Calculations on BaCaTi2O6 in P4/mmm (+0.75% uniaxial strain along [100]) with DFT (PBEsol) yield a unit-cell edge length c of 7.804 Å, a ρ of 5.090 g/cc, a mean nearest-neighbour (NN) spacing of 2.100 Å, a shortest Ca nearest-neighbour distance of 2.683 Å, a largest Ca–ligand distance in the first coordination shell of 2.778 Å and an avg. transverse strain ε_T of -0.190 %.
Calculations on Eu₂Co₂In in P4/mbm, #127 with PBE+U yield a maximum spin magnetic moment on a single atom of 6.790 Bohr magnetons.
Calculations on aluminum phosphide in P6₃/mmc, #194 (at 3 GPa) with GFN1-xTB (tight binding) yield a volume per atom of 22.8 Å3/atom.
With DFT (PBEsol), we obtain for AuSbV₂O₇ in C2, #5 (+1.5% biaxial strain in the (001) plane) a volume per atom of 15.1 Å3/atom.
Calculations on Ruddlesden–Popper bilayer strontium ruthenate in I4/mmm, #139 with PET-OMat-S (machine-learned potential) yield a volume per atom of 13.4 Å3/atom. As measured, Sr3Ru2O7 (I4/mmm) has a volume of 12.96 Å³/atom (diffraction).
Calculations on 2H-germanium carbide (started as wurtzite) with r²SCAN+rVV10 yield an E_form of 0.33 eV per atom.
With SevenNet-l3i5 (machine-learned potential), we obtain for HfIn3N4 in Pm-3m an E_form of -0.14 eV per atom.
Calculations on GaAl₂N₃ in P3m1, #156 (+3% biaxial strain in the (0001) plane, other dimensions held) with DFT (PBE) yield a strain energy of 27.59 meV per atom and an average in-plane stress (σ_xx + σ_yy)/2 (tensile > 0) of 12.68 GPa.
With DFT (PBE), we obtain for ThCr2Si2-type BaRu2As2 in I4/mmm a length of lattice vector a of 4.195 Å, a unit-cell edge length c of 12.33 Å, a ρ of 7.489 g/cc, a mean nearest-neighbour (NN) spacing of 2.648 Å, a shortest Ba nearest-neighbour distance of 3.491 Å and a largest Ba–ligand distance in the first coordination shell of 4.324 Å. Experiment gives BaRu2As2 (I4/mmm) a = 4.152, c = 12.25 Å (ThCr2Si2-type tetragonal, 300 K, powder XRD).
Calculations on Hg₃ZnSSe₃ in R3m, #160 with DFT (PBE) (remark: doubtful) yield a C44 of 12.96 GPa, a ν_VRH of 0.350, a longitudinal wave velocity of the polycrystalline aggregate of 3.125 km s⁻¹, an aggregate shear-wave velocity V_S of 1.501 km s⁻¹ and a Debye temperature Θ_D from the average sound velocity of 165.9 K.
With MACE-MPA-0 (machine-learned potential), we obtain for Cu₄Sc₃GaO₈ in P3̄m1, #164 a C44 of 22.31 GPa.
With r²SCAN+D3(BJ), we obtain for AgSb₂Au in Cmmm, #65 (at 3 GPa) a density of states within about 0.2 eV of the Fermi energy of 0.360 states/eV per atom and a Fermi-surface average of v_F of 12.98 10⁵ m/s.
With hybrid DFT (HSE06), we obtain for CaBi2SnO6 in R-3 (+1.5% biaxial strain in the (0001) plane, other dimensions held) a calculated bandgap of 4.15 eV.
With PET-OMAD-S (machine-learned potential), we obtain for IrRuGe₂ in Pmc2₁, #26 a volume per atom of 14.7 Å3/atom.
With DFT (PBEsol), we obtain for VW₃MoC₄N in Cm, #8 a volume per atom of 10.0 Å3/atom.
Calculations on ordered Cd₃P₀.₅As₁.₅ in R3̄m, #166 with DFT (LDA) yield an E_form of 0.14 eV per atom.